1. C (space group R-3m), started as R-3m (form 2): optB88-vdW energy relative to the P63/mmc phase 8.28 meV atom⁻¹
2. Si8C7Ge (space group Pm): r²SCAN density of states within about 0.4 eV of the Fermi energy 0.064 states/eV per atom
3. ScInS3 (space group P3m1): r2SCAN+D3(BJ) volume per atom 24 Å3/atom
4. B2 TiCo: PBE net spin moment 0.4 μB per atom
5. CdInAlO4 (space group R3m): SevenNet-0+D3(BJ) (machine-learned potential) min. optical phonon freq. at Γ (imag. as negative) 65.00 cm^-1
6. ordered ReS0.5Se1.5 (space group P3m1): LDA density of states within about 0.2 eV of the Fermi energy 0.673 states/eV per atom
7. Hf2ZrTiO8 (space group P-4m2), under 1.5 GPa: PET-OMAD-S (machine-learned potential) volume per atom 11 Å3/atom
8. AgSbO2 (space group C2/m): TPSS harmonic mean of the directional hole effective masses 0.998 m_e
9. Ag3Cu4Al5 (space group Cmm2): PBE (remark: doubtful) density of states within about 0.4 eV of the Fermi energy 0.280 states/eV per atom
10. zinc-blende ScN (space group F-43m): PBEsol volume per atom 14 Å3/atom [experiment: ScN (Fm-3m): volume 10.94 Å³/atom (diffraction)]
11. ordered GeS0.5Se0.5, two-dimensional structure, in-plane ε_xx = ε_yy = +1%: LDA calculated E_g 1.1 eV
12. Hf2GeSiO8 (space group I-4): MACE-MPA-0 (machine-learned potential) polycrystalline shear modulus in the Voigt-Reuss-Hill approximation 96.46 GPa, modulus of elasticity (Hill average) 252.9 GPa, C11 411.3 GPa, C12 168.2 GPa, C13 140.1 GPa, C33 311.9 GPa
13. Zr5AsPTe4 (space group R3m): PBE+D3(BJ) volume per atom 23 Å3/atom
14. HfPt3S8 (space group C2/m), lattice parameters set to HfPt3Se8 values: HSE06 calculated E_g (direct) 1.761 eV
15. rutile-type ZrO2: WC (remark: doubtful: it includes the strain energy of another functional's geometry) relative energy (fluorite-type polymorph taken as zero) 30.21 meV atom⁻¹
16. YRh2Si2 (space group I4/mmm): PBEsol volume per atom 16 Å3/atom
17. bcc Co: LDA net spin moment 1.6 μB per atom [experiment: saturation moment per atom 1.41 μB (bcc)]
18. LiAsO2 (space group R-3m): PBE (remark: without LO-TO splitting) ω_max(Γ) 457 cm^-1
19. LiPd (space group P-6m2), +3% biaxial strain in the (10-10) plane: PBE volume per atom 15 Å3/atom [experiment: unstrained LiPd (P-6m2): volume 13.70 Å³/atom (diffraction)]
20. HfCo6Ge6 (space group P6/mmm): MACE-MPA-0 (machine-learned potential) volume per atom 13 Å3/atom
21. GeSnS2Se2, two-dimensional structure: PET-OMat-S (machine-learned potential) enthalpy of formation -0.3 eV atom⁻¹
22. InAlPAs (space group Pmm2), +1% [100] uniaxial strain: PBEsol longest As–X distance (X = first-shell neighbor) 2.606 Å, average strain perpendicular to the loading direction -0.280 %
23. GaAlN2 (space group P3m1): LDA calculated E_g (direct) 3.078 eV
24. NiRu (space group P4/mmm): PBE density of states within about 0.2 eV of the Fermi energy 1.444 states/eV per atom, average Fermi velocity 3.532 10⁵ m/s
25. ordered Ge0.25Si0.75 (space group Cm), +0.75% [100] uniaxial strain: GFN1-xTB (tight binding) volume per atom 23 Å3/atom
26. Al4Sb3As (space group P-43m): PBE compression modulus 53 GPa
27. La2Ti2O7 pyrochlore, +1.5% [110] uniaxial strain: PBEsol energy difference ΔE with respect to the unstrained lattice 2.068 meV atom⁻¹, uniaxial stress σ (positive in tension) 3.510 GPa
28. AuBiPI (space group R3m): PET-OMat-S (machine-learned potential) (remark: doubtful: it relaxed to a cell whose proportions differ from the given one's by over 8%; without LO-TO splitting) ω_max(Γ) 212 cm^-1
29. AlSb (space group F-43m): MACE-MPA-0 (machine-learned potential) volume per atom 30 Å3/atom [experiment: volume 28.86 Å³/atom (diffraction)]
30. Ge3N2 (space group R-3m): PET-MAD-S 1.6 (machine-learned potential) (remark: without LO-TO splitting) ω_max(Γ) 551 cm^-1
31. Ba2ZrSnO6 (space group P4/mmm), (100)-plane biaxial strain: -1.5%: PBEsol min. optical phonon freq. at Γ (imag. as negative) 91.46 cm^-1, mean high-frequency relative permittivity 4.748
32. GaAlBN3 (space group P3m1): r²SCAN volume per atom 9 Å3/atom